{"compound": "CsCl-type CsH", "space_group": "Pm-3m", "method": "PET-OMAD-S (machine-learned potential)", "mean atomic volume [A^3/atom]": 26.0, "lab value": "CsH (Fm-3m): volume 32.40 Å³/atom (diffraction)"}
{"compound": "tetragonal W3B2 (tungsten boride)", "space_group": "#127", "system": "P substitutional on B, 1 out of 12", "method": "DFT (r2SCAN)", "electronic DOS in a window of about ±0.4 eV centered on the Fermi energy [states/eV per atom]": 0.443}
{"compound": "triclinic Ga8SSe3Te4", "space_group": "#1", "system": "neutral Te vacancy (site 1 of 4), 32-atom supercell, referenced to the pure elements", "method": "PBEsol+D3(BJ)", "remark": "doubtful: it includes the strain energy of another functional's geometry", "defect formation energy [eV]": 2.64}
{"compound": "NaCl-type GdP (001)", "system": "film 11.3 angstroms in thickness", "method": "DFT (PBEsol)", "surface energy σ [J m⁻²]": 0.83}
{"compound": "tetragonal intermetallic NiIn5", "space_group": "#140", "system": "neutral In vacancy (10-fold site), In-rich limit, 24-atom supercell", "method": "r²SCAN+rVV10", "remark": "doubtful", "defect formation energy [eV]": 0.51}
{"compound": "Co5Si3", "space_group": "P63/mcm", "system": "Cu substituting for Co (8-fold site), 1 in 20", "method": "DFT (PBEsol)", "electronic DOS in a window of about ±0.4 eV centered on the Fermi energy [states/eV per atom]": 0.936, "spin polarisation in the vicinity of the Fermi level [%]": -30.60, "net spin magnetisation per cell [μB]": 7.769, "maximum atom-resolved spin moment [μB]": 0.621}
{"compound": "tetragonal intermetallic LaZr2Ir2", "space_group": "#139", "method": "vdW-DF-C09", "electronic DOS in a window of about ±0.4 eV centered on the Fermi energy [states/eV per atom]": 0.764}
{"compound": "In7P2As4Sb", "space_group": "P1", "method": "N12", "calculated energy gap between occupied and unoccupied states [eV]": 0.000}
{"compound": "MnP-type PW (010)", "system": "film 9.7 angstroms in thickness", "method": "DFT (r2SCAN)", "electronic DOS in a window of about ±0.2 eV centered on the Fermi energy [states/eV per atom]": 0.514}
{"compound": "Ga3AlAs4", "space_group": "P3m1", "system": "N substituting for As (site 6 of 8), 1 in 24", "method": "hybrid DFT (HSE06)", "remark": "doubtful: it includes the strain energy of another functional's geometry", "energy of substitution [eV]": 1.03}
{"compound": "tetragonal ordered Sn0.25Si0.75", "space_group": "#115", "system": "neutral Si vacancy (site 3 of 5), 24-atom simulation cell", "method": "BLYP", "remark": "doubtful", "net spin magnetisation per cell [μB]": 0.097}
{"compound": "SrPdSb", "space_group": "I41md", "system": "neutral Sr vacancy, 30-atom cell", "method": "DFT (PBEsol)", "electronic DOS in a window of about ±0.4 eV centered on the Fermi energy [states/eV per atom]": 0.517}
{"compound": "monoclinic MgAu2F8 (magnesium gold fluoride)", "space_group": "#14", "system": "Cl substitutional on F (site 1 of 4), 1 out of 32", "method": "hybrid DFT (HSE06)", "remark": "doubtful: it relaxed to a cell whose proportions differ from the given one's by over 8%", "energy of substitution [eV]": 1.66}
{"compound": "cubic MgInCl3 (magnesium indium chloride)", "space_group": "#221", "system": "neutral Cl-on-In antisite, 40-atom supercell, referenced to the pure elements", "method": "DFT (r2SCAN)", "remark": "doubtful: the cell's symmetry or starting geometry may have kept it from a lower structure", "defect formation energy [eV]": 3.54}
{"compound": "monoclinic intermetallic V3Cr", "space_group": "#12", "method": "DFT (r2SCAN)", "bulk modulus [GPa]": 211}
{"compound": "tetragonal SrPd2Si2 (strontium palladium silicide)", "space_group": "#139", "system": "(100) face, film 6.4 angstroms in thickness", "method": "AM05", "remark": "doubtful: it includes the strain energy of another functional's geometry", "surface energy σ [J m⁻²]": 1.18}
{"compound": "hexagonal intermetallic Hf2Zr7 (10-10)", "space_group": "#189", "system": "film 7.5 angstroms in thickness", "method": "hybrid DFT (HSE06)", "calculated E_gap [eV]": 0.00}
{"compound": "RhCo3", "space_group": "Pm-3m", "system": "(311) surface, 5.4 Å film", "method": "DFT (PBEsol)", "magnetic moment [Bohr magnetons per atom]": 1.60}
{"compound": "monoclinic ordered GaSe0.75S0.25", "space_group": "#8", "system": "nanosheet, 1L", "method": "r²SCAN+D3(BJ)", "remark": "doubtful", "electron affinity (EA) [eV]": 3.64}
{"compound": "CdI2-type Br2V", "space_group": "#164", "method": "r²SCAN+D3(BJ)+SOC", "remark": "not the ground state", "calculated E_gap [eV]": 2.09}
{"compound": "triclinic ordered Ge0.125Si0.875", "space_group": "#1", "system": "neutral Si vacancy (site 1 of 14), Si-rich limit, 32-atom supercell", "method": "DFT (PBEsol)", "remark": "doubtful", "defect formation energy [eV]": 3.30}
{"compound": "triclinic CaF12Sb2", "space_group": "#2", "method": "PET-MAD-S 1.6+D3(BJ) (machine-learned potential)", "enthalpy of formation [eV per atom]": -2.86}
{"compound": "FeRh2Sn", "space_group": "I4/mmm", "system": "neutral Fe vacancy, 32-atom cell", "method": "MS-B86bl", "electronic DOS in a window of about ±0.4 eV centered on the Fermi energy [states/eV per atom]": 0.463, "spin polarisation in the vicinity of the Fermi level [%]": -25.13, "net spin magnetisation per cell [μB]": 27.81, "maximum atom-resolved spin moment [μB]": 3.302}
{"compound": "chalcopyrite CuGaTe2", "space_group": "I-42d", "system": "Zn substituting for Cu, under +2% of biaxial strain in the (001) plane, 1 in 8", "method": "DFT (PBEsol)", "energy of substitution [eV]": 0.24}